Formula & Symmetry & System & Theory & Remark & Result & experiment \\
\hline
InGa3AlAs5 & R3m & - & PET-OMat-S (machine-learned potential) & - & shear modulus (Hill average) 34.16 GPa; Young's modulus (Hill average) 85.58 GPa; Poisson's ratio (Hill average) 0.253; Vickers hardness (empirical estimate) 5.158 GPa; longitudinal speed of sound in a polycrystal 4.619 km/s; transverse speed of sound in a polycrystal 2.657 km/s & - \\
ZnAl2Se4 & I-4 & - & DFT-PBE & - & bulk modulus 38 GPa & bulk modulus 43.7 GPa (defect chalcopyrite, second-order Birch-Murnaghan fit, high-pressure X-ray diffraction) \\
SbAsP2 & P1 & +2.25% shear strain between [010] and [100] & MACE-MPA-0+D3(BJ) (machine-learned potential) & without LO-TO splitting & highest zone-center phonon frequency 275 cm-1 & - \\
AlCu$_{2}$GaO$_{4}$ & P-3m1, no. 164 & at 3 GPa & LDA+SOC & - & theoretical band gap 1.47 eV & CuAl0.5Ga0.5O2 (alloy, R-3m) at ambient pressure: band gap 2.84 eV (optical absorption) \\
O$_{2}$Si & C2, no. 5 & - & MACE-MPA-0+D3(BJ) (machine-learned potential) & - & volume 17.2 Å³/atom & O2Si (P3221): volume 12.54 Å³/atom (diffraction) \\
Ca2P & R-3m & -0.5% biaxial strain in the (0001) plane & r2SCAN+D3(BJ) & - & strain normal to the (0001) plane 0.254 % & - \\
CaF2 & Fm-3m & +1% biaxial strain in the (001) plane & DFT-PBEsol & without LO-TO splitting & highest zone-center phonon frequency 322 cm-1 & unstrained CaF2 (fluorite, Fm-3m): highest zone-centre phonon 320 cm⁻¹ (Raman spectroscopy) \\
BiLaO$_{6}$Sc$_{2}$ & P-3m1, no. 164 & - & MACE-MPA-0 (machine-learned potential) & without LO-TO splitting & highest zone-center phonon frequency 620 cm-1 & - \\